Simulation summary

Compound; Space group; Case; Method; Remark; Result; experiment
BaPbZr2O6; Pmm2; -; SevenNet-0 (machine-learned potential); -; "shear modulus (Hill average) 62.38 GPa; Young's modulus (Hill average) 160.9 GPa; Poisson's ratio (Hill average) 0.290"; -
InGa3Te2Se2; P3m1; P substituting for Se (next to 3 Ga), 1 in 8; r2SCAN+D3(BJ); doubtful; "net spin moment of the cell 0.223 μB; largest spin moment on one atom 0.036 μB"; -
Ca2SnO4 (calcium orthostannate); Pbam, no. 55; -; PBE; -; volume 13.5 Å³/atom; volume = 13.02 Å³/atom (diffraction)
normal spinel magnesium orthostannate; -; -; r2SCANh; -; "computed widest gap near the Fermi level 3.500 eV; computed gap between filled and empty levels 3.500 eV"; -
TaNb2P3; Cm; neutral Ta vacancy (site 1 of 2), 36-atom cell, from the pure elements; PET-OMat-S (machine-learned potential); -; formation energy 3.61 eV; -
Sn2SiGeO8; Immm, no. 71; -; r2SCAN; -; electron effective mass 0.26 m_e; -
Sr3Ge2As4; P21/c, no. 14; P incorporated on the As sublattice (site 2 of 4), 1 in every 16 substituted; PET-MAD-S 1.6 (machine-learned potential); -; substitution energy 0.02 eV; -
WSiC2; P63mc; -; PBEsol; -; density of states within about 0.4 eV of the Fermi level 0.393 states/eV per atom; -